Simulation summary

antiperovskite Ni$_{3}$MgC; optB86b-vdW; volume per atom: 11 Å3/atom
empressite (AgTe); PBEsol; calculated energy band gap: 0.3 eV [experimental value: band gap = 0.73 eV (orthorhombic)]
K$_{2}$Mn(SO$_{4}$)$_{2}$·2H$_{2}$O [#2]; B3LYP; calculated energy band gap: 5.9 eV
iron phosphorus trisulfide (FePS$_{3}$) [#12]; PBE0; volume per atom: 22 Å3/atom [experimental value: volume = 19.57 Å³/atom (diffraction)]
zircon-type yttrium chromate(V); HSEsol; stiffness matrix element C33: 348 GPa; stiffness matrix element C44: 53.7 GPa; stiffness matrix element C66: 17.2 GPa
Ag$_{3}$Ba$_{4}$Ge$_{20}$ [#223]; revPBE+D3; volume per atom: 24 Å3/atom [experimental value: volume = 23.59 Å³/atom (diffraction)]
CaF2 [Fm-3m]; PBE (remark: of the electrons alone, at long wavelengths); index of refraction: 1.50; linear birefringence: 0.000 [experimental value: refractive index = 1.43 (typical value); CaF2 (Fm-3m): size of the birefringence = 0.0025 (evaporated film, from columnar microstructure, optic axis normal to film)]
cubic yttria [#206]; PBEsol, Reuss's bound at 300 K, on the crystal relaxed again in that; bulk modulus: 144 GPa [experimental value: bulk modulus = 145 GPa]
InPS$_{4}$ [#82]; revPBE; formation enthalpy: -0.3 eV atom⁻¹
Sn$_{2}$Na$_{3}$ClF$_{6}$ [#167]; HSE06+D3; formation enthalpy: -2.5 eV atom⁻¹
zinc-blende InP [F-43m]; revTPSS; bulk modulus: 63 GPa [experimental value: bulk modulus = 71 GPa (cubic)]
cooperite (platinum monosulfide); vdW-DF2; lattice parameter along the a axis: 3.623 Å; cell parameter along the c axis: 6.326 Å [experimental value: a = 3.47, c = 6.12 Å (cooperite)]